DFT results

| crystal | space group | observed | functional | atomic volume [Å³/atom] |
|---|---|---|---|---|
| iron monosulfide (FeS) | P4/nmm | volume 16.98 Å³/atom (diffraction) | DFT (PBEsol) | 16.0 |
| TiGa3Si2 | Pmma | - | r2SCAN meta-GGA | 17.1 |
| GeV2N4 | Fd-3m | - | DFT (PBEsol) | 9.7 |
| antiperovskite Ca3BiN | Pm-3m | volume 23.36 Å³/atom (diffraction) | r2SCAN+rVV10 | 23.1 |
| TiTa2AgZnSn2Ge | P4 | - | r2SCAN meta-GGA | 18.9 |
| Sc2V3O6 | Pnma | - | r2SCAN+U | 11.1 |
| Sc2Ga3N5 | Pmn21 | - | r2SCAN meta-GGA | 11.6 |
| Bi2ZnZrO6 | Pc | - | r2SCAN+rVV10 | 13.7 |
| CuSc3O6 | Ibca | - | r2SCAN meta-GGA | 11.6 |
| CuRu2OI6 | Pc | - | r2SCAN+rVV10 | 28.9 |
| Co2FeRuS5 | Pca21 | - | r2SCAN+rVV10 | 16.8 |
| MgInZrN3 | Pm | - | r2SCAN meta-GGA | 12.8 |
| Ag2AlBO4 | P21/c | - | r2SCAN meta-GGA | 11.4 |
| Ge2As2Te5 | P-3m1 | - | r2SCAN+D4 | 27.4 |
| dithulium trisulfide (Tm2S3) | Pnma | Tm2S3 (R-3c): volume 24.11 Å³/atom (diffraction) | r2SCANh | 20.5 |
| MoSeF7 | P21 | - | r2SCAN+U+rVV10 | 14.9 |